Simulation summary

At the HSE06 hybrid DFT level, the (101) surface of Mg4AgGa5 intermetallic in P4/mmm, tetragonal (slab thickness = 8.9 Å) shows a density of states within about 0.2 eV of the Fermi energy of 0.358 states/eV per atom.
At the r²SCAN+rVV10 level, the (11-20) surface of theta-TaN in P-6m2 (8.8 Å film) shows a density of states within about 0.2 eV of the Fermi energy of 0.488 states/eV per atom.
At the DFT (PBEsol) level, the (110) surface of Sr2MgZn intermetallic in P4/mmm, tetragonal (slab thickness = 5.5 Å) (remark: doubtful) shows a density of states within about 0.2 eV of the Fermi energy of 0.879 states/eV per atom.
At the r²SCAN+SOC level, the (10-10) surface of palladium fluoride (PdF3) in P321, trigonal (slab thickness = 15.6 Å) shows a density of states within about 0.2 eV of the Fermi energy of 0.404 states/eV per atom.
According to BLYP, a (11-20) film of yttrium palladium antimonide (YPd2Sb) (thickness ≈ 11 Å, indices referred to the ordered cell) has a density of states within about 0.2 eV of the Fermi energy of 0.591 states/eV per atom.
At the vdW-DF-C09 level, a sheet of scandium chloride (ScCl) in R-3m, rhombohedral (3-layer stack) shows a density of states within about 0.2 eV of the Fermi energy of 1.779 states/eV per atom.
At the r2SCAN meta-GGA level, the (100) surface of yttrium copper silicide (YCu2Si2) in I4/mmm, tetragonal (slab thickness = 5.9 Å) shows a density of states within about 0.2 eV of the Fermi energy of 0.508 states/eV per atom.
At the HSEsol level, the (110) surface of NbPd3Zn2 in P4/mmm (4.0 Å film) shows a density of states within about 0.2 eV of the Fermi energy of 0.522 states/eV per atom.
According to HSE06 hybrid DFT, a (311) film of AuAl2 (about 13 Å thick) has a density of states within about 0.2 eV of the Fermi energy of 0.369 states/eV per atom.
According to r²SCAN+D3(BJ), a sheet of hafnium zirconium tantalum sulfide (HfZrTaS6) in Cm, monoclinic (2-layer stack) has a density of states within about 0.2 eV of the Fermi energy of 0.322 states/eV per atom.
According to DFT-LDA, a (100) film of palladium zirconium antimonide (PdZrSb2) (ca. 8 Å thick, in the ordered crystal's own setting, outermost Sb sites occupied by Sn) has a density of states within about 0.2 eV of the Fermi energy of 0.695 states/eV per atom.
According to DFT-LDA, the (10-10) surface of hafnium zinc carbide (Hf2ZnC) in P6_3/mmc, hexagonal (slab thickness = 8.4 Å) has a density of states within about 0.2 eV of the Fermi energy of 0.683 states/eV per atom.
At the BEEF-vdW level, Ca2LaZn3 intermetallic in P4/mmm, tetragonal shows a density of states within about 0.2 eV of the Fermi energy of 0.821 states/eV per atom.
At the DFT (PBEsol) level, IrCuZnGa intermetallic in I-4m2, tetragonal shows a density of states within about 0.2 eV of the Fermi energy of 0.308 states/eV per atom, a Fermi velocity averaged over the Fermi surface of 7.234 10⁵ m/s, a modulus of rigidity (Hill average) of 59.13 GPa, a VRH Young's modulus of 160.6 GPa, a second-order elastic constant C11 of 236.4 GPa and a second-order elastic constant C12 of 152.2 GPa.
At the r2SCAN meta-GGA level, the (100) surface of SrAgCu intermetallic in I-4m2, tetragonal (slab thickness = 8.5 Å) shows a density of states within about 0.2 eV of the Fermi energy of 0.501 states/eV per atom.
According to HSE06 hybrid DFT, the (101) surface of Ag3Cu2 intermetallic in P4/nmm, tetragonal (slab thickness = 8.4 Å) has a density of states within about 0.2 eV of the Fermi energy of 0.254 states/eV per atom.
According to r²SCAN+rVV10, Hf3Zr2Mn in Cmmm has a density of states within about 0.2 eV of the Fermi energy of 0.562 states/eV per atom.
At the r2SCAN meta-GGA level, the (100) surface of ScMn2Al5 intermetallic in I4/mmm, tetragonal (slab thickness = 9.8 Å) shows a density of states within about 0.2 eV of the Fermi energy of 0.477 states/eV per atom, a spin polarization around the Fermi energy of -15.00 % and a largest atomic spin magnetic moment of 3.948 μ_B.
At the HSE06 hybrid DFT level, an In5AsSb4(11-20) slab in R-3m, rhombohedral (slab thickness = 4.2 Å) shows a density of states within about 0.2 eV of the Fermi energy of 0.198 states/eV per atom.
At the BEEF-vdW level, the (101) surface of NiAuIn4 intermetallic in P4/mmm, tetragonal (slab thickness = 14.6 Å) shows a density of states within about 0.2 eV of the Fermi energy of 0.447 states/eV per atom.
At the r²SCAN+rVV10 level, magnesium iridium gallium germanide (Mg3IrGa3Ge2) in P-62m, hexagonal shows a density of states within about 0.2 eV of the Fermi energy of 0.364 states/eV per atom.
According to r²SCAN+rVV10, the (10-11) surface of MgNi6Ga8 intermetallic in R-3, rhombohedral (slab thickness = 11.2 Å) has a density of states within about 0.2 eV of the Fermi energy of 0.351 states/eV per atom.
In experiments on U2Pd2In (P4/mbm), the ordered moment is 1.4 μB (for U). According to OFR2, U2Pd2In intermetallic in P4/mbm, tetragonal has a density of states within about 0.2 eV of the Fermi energy of 1.656 states/eV per atom, a spin polarization around the Fermi energy of 52.00 % and a largest atomic spin magnetic moment of 2.097 μ_B.
According to DFT (PBEsol), barium yttrium sulfide (Ba2YS3) in P-3m1, trigonal has a density of states within about 0.2 eV of the Fermi energy of 0.290 states/eV per atom, a modulus of rigidity (Hill average) of 35.07 GPa, a VRH Young's modulus of 88.45 GPa, a second-order elastic constant C11 of 100.4 GPa, a second-order elastic constant C12 of 30.98 GPa and a second-order elastic constant C13 of 47.55 GPa.